Calculations on C12H8O4S4 (No. 20) (-2.4% biaxial strain in the (001) plane) with rVV10 yield a volume of 10.4 Å³ per atom. Measurements on unstrained C12H8O4S4 (C2221) find a volume of 11.22 Å³/atom (293 K, diffraction). Calculations on HfTe5 (Cmcm) (-1.5% uniaxial strain along [100]) with rev-vdW-DF2 yield a volume of 33.0 Å³ per atom. Experimentally, unstrained HfTe5 (Cmcm) has a volume of 32.95 Å³/atom (diffraction). With PBEsol, we obtain for Ta7Zn6 (R-3m) a volume of 15.5 Å³ per atom. With r2SCAN, we obtain for intermetallic V5RhGa2 (No. 115) a volume of 13.4 Å³ per atom. With vdW-DF2, we obtain for the magnesium silver fluoride Mg2AgF5 (No. 63) a volume of 13.2 Å³ per atom. With PBEsol, we obtain for La2Cu2AlInGa4 (Pmm2) (-0.75% biaxial strain in the (100) plane) a volume of 19.2 Å³ per atom. With HSE06, we obtain for the actinium cadmium bismuth oxide AcCd2BiO6 (No. 146) (-3.6% biaxial strain in the (0001) plane) a volume of 14.8 Å³ per atom. Calculations on Mg4SSe3 (No. 38) with r2SCAN yield a volume of 25.2 Å³ per atom. With HSE06, we obtain for the indium titanium oxide In2Ti2O7 (No. 12) a volume of 13.7 Å³ per atom. With optB88-vdW, we obtain for intermetallic NbMoAl6 (No. 123) (-3% uniaxial strain along [001]) a volume of 15.3 Å³ per atom. Calculations on intermetallic PdAl2 (No. 225) (-1.5% biaxial strain in the (110) plane) with r2SCAN yield a volume of 16.9 Å³ per atom. Calculations on SnAt2 (No. 186) with rev-vdW-DF2 yield a volume of 43.1 Å³ per atom.